With HSE06+D3, we obtain for SbGaO3 in P4mm an average volume per atom of 12 Å3/atom.

Calculations on In2Ga2Al2PN5 in C2 with DFT (PBEsol) yield an average volume per atom of 14 Å3/atom.

With hybrid DFT (HSE06), we obtain for CeIn2 in Cmmm an average volume per atom of 27 Å3/atom.

Calculations on MnFe2PtNi2 in P4mm (biaxially strained by -1% in the (001) plane) with MACE-MPA-0 (machine-learned potential) yield an average volume per atom of 13 Å3/atom.

With MACE-MPA-0 (machine-learned potential), we obtain for K2Zr2O5 in C2/m an average volume per atom of 19 Å3/atom. In the lab, K2Zr2O5 (Pnna) shows a volume of 15.36 Å³/atom (diffraction).

With PET-OMat-S (machine-learned potential), we obtain for Sr3Mg2Ag2Bi4 in P-3m1 (biaxially strained by +1.2% in the (0001) plane) an average volume per atom of 32 Å3/atom.

Calculations on NiZn2Al in P6_3/mmc with OFR2 yield an average volume per atom of 13 Å3/atom.

With SevenNet-l3i5 (machine-learned potential), we obtain for Hf4Ga2GeC in P-3m1 an average volume per atom of 18 Å3/atom.

Calculations on Ba5Ga5Sn in P-6m2 (biaxially strained by +3.6% in the (0001) plane) with DFT (r2SCAN) yield an average volume per atom of 32 Å3/atom.

Calculations on CuAlC4N4 in P-43m with MACE-MPA-0 (machine-learned potential) yield an average volume per atom of 20 Å3/atom.

Calculations on AuAl in P213 with HISS+SOC yield an average volume per atom of 16 Å3/atom.

With PET-OMat-S (machine-learned potential), we obtain for Hf6CrOsRu4 in Immm an average volume per atom of 17 Å3/atom.

With optB86b-vdW, we obtain for Mo2TiSiC4 in P3m1 an average volume per atom of 12 Å3/atom.

Calculations on Ta5Ru in Cmmm with DFT (PBEsol) yield an average volume per atom of 17 Å3/atom.

With SevenNet-0 (machine-learned potential), we obtain for Ca2Au2Cu3 in C2/m (uniaxial [001] strain of +2.4%) an average volume per atom of 19 Å3/atom.

Calculations on ZrTiSe4 in C2/m with DFT (r2SCAN) yield an average volume per atom of 25 Å3/atom. Experimentally, ZrTiSe4 (P2/m) has a volume of 23.13 Å³/atom (diffraction).